First-principles data

Compound, Space group, Case, Functional, Remark, Result, measured
HfSn₂SiO₈, Cmmm, "nitrogen-for-oxygen substitution (next to 1 Si), 1 out of 16", PBE, -, net spin moment of the cell 1 μB; largest spin moment on one atom 0.845 μB, -
Sr₄CuCoN₄(100) surface, C2/m, thickness t = 6.2 Å, PBE, -, ionization energy 1.36 eV, -
tin(II) fluoride(001) surface, P4₁2₁2, thickness t = 19.3 Å, PBE0@PBE, -, computed band gap 5.01 eV, -
LaSc₂RuO₆, R3, "phosphorus-for-oxygen substitution (3-fold site), 1 out of 24", MACE-MPA-0 (machine-learned potential), -, substitution energy 3.96 eV, -
Pt4SiGe, Cmmm, -, PET-OMAD-S (machine-learned potential), -, shear modulus (Hill average) 50.96 GPa; Young's modulus (Hill average) 141.2 GPa; Poisson's ratio (Hill average) 0.385; longitudinal speed of sound in a polycrystal 4.204 km/s; transverse speed of sound in a polycrystal 1.819 km/s; elastic Debye temperature 243.6 K, -
PbGeAs₂, Cm, "ultrathin sheet, 1-layer slab", PBE+D3(BJ), -, hole mass (harmonic mean over directions) 0.309 m_e, -
TiHfCN, P4/mmm, -, PBE, -, lattice constant a 3.137 Å; lattice constant c 4.493 Å; density 9.476 g/cm³; mean distance to the nearest neighbour 2.219 Å; shortest distance between two atoms 2.219 Å, -
GaS, R-3m, "sheet, 3 layers", PBEsol+D3(BJ), -, electron affinity 4.11 eV, -
Pd, Fm-3m, "(001) surface, 13.7 Å film", rVV10, -, work function 5.40 eV, Pd (Fm-3m): work function 5.12 eV (given as chemical potential of solid metal)
zinc-blende ZnS, F-43m, "(110) surface, 3.8 Å film", PBEsol, -, ionization energy 6.08 eV, "ionisation energy 7.5 eV ((110) face, photoemission)"
NiAl3, P21/m, -, MEAM (force field), doubtful: it relaxed to a cell whose proportions differ from the given one's by over 8%, volume 14.9 Å³ per atom, -
YInH₆O₆, P6̄, -, PBEsol, -, electron effective mass 0.37 electron masses, -
Ga₄P₃As, R3m, "tin-for-phosphorus substitution (site 1 of 3), 1 out of 12", LDA, "doubtful: the moment doesn't fit the electron count, so bands are partly filled on this k-mesh", net spin moment of the cell 0.554 μB; largest spin moment on one atom 0.198 μB, -
VMoN₂(101̄0) surface, P3̄m1, thickness t = 4.8 Å, r2SCAN, -, work function 4.59 eV, -
W₄As₃Te₂I₃, Pm, "ultrathin sheet, 1-layer slab", PBE+D3(BJ), doubtful, work function 4.51 eV, -
InGa₂AlP₄, Amm2, -, PBEsol, -, mean distance from Ga to its 4 nearest neighbours 2.373 Å, -
Zn₃Cd₂HgS₆, Pm, -, PBEsol, -, mean distance from Cd to its 4 nearest neighbours 2.512 Å; mean distance from Zn to its 4 nearest neighbours 2.339 Å, -
defect chalcopyrite zinc aluminum selenide, -, -, PBE, -, electron effective mass 0.18 electron masses, -
HgZn₃Te₄, Cm, -, PBEsol, -, formation energy -0.32 eV per atom, -
MoWCSi, P31m, -, PBE, -, density of states within about 0.4 eV of the Fermi level 0.430 states/eV per atom, -
B27 titanium monosilicide, -, -, PET-OMat-S (machine-learned potential), -, volume 14.9 Å³ per atom, -
HfCoSi(110) surface, F4̄3m, thickness t = 10.1 Å, PBEsol, -, density of states within about 0.2 eV of the Fermi level 0.894 states/eV per atom; largest spin moment on one atom 0.000 μB, -
CoAuSe₄(010) surface, P2₁/c, thickness t = 9.0 Å, PBE, -, work function 5.07 eV, -
6R-lead diiodide, -, "ultrathin sheet, 1-layer slab", PBE+D3(BJ), -, mean distance to the nearest neighbour 3.245 Å; height between the outermost atoms 3.812 Å; lattice constant a 4.549 Å, -
wurtzite aluminium antimonide(112̄0) surface, -, thickness t = 6.5 Å, WC, -, computed band gap 0.52 eV, bulk AlSb (F-43m): band gap 1.62 eV (300 K)
Rb₄ClF₃, Pm3̄m, -, PBE+D3, -, electron effective mass 0.48 electron masses, -
SnGe₂SiO₈, Cmm2, "gallium-for-germanium substitution (site 2 of 2), Ga doping level: 25%", PBEsol+D3(BJ), -, computed widest gap near the Fermi level 1.980 eV; computed gap between filled and empty levels 0.000 eV, -
TaNbN(112̄0) surface, P3m1, thickness t = 7.7 Å, rev-vdW-DF2, -, computed band gap 0.00 eV, -
Al₅SbPAs₃, Cm, -, r2SCAN, doubtful: it includes the strain energy of another functional's geometry, energy of mixing from Al5P2As3 and Al5Sb2As3 in the Cm structure 11.34 meV/atom, -
GeSiO4, Cmmm, "(010) surface, 9.2 Å film", WC, -, electron affinity 5.38 eV, -
InSb₃Se₄TeS, -, ultrathin sheet, PBEsol, doubtful, ionization energy 5.22 eV, -
CaBGeP(100) surface, P4/nmm, thickness t = 10.0 Å, LDA, -, work function 3.96 eV, -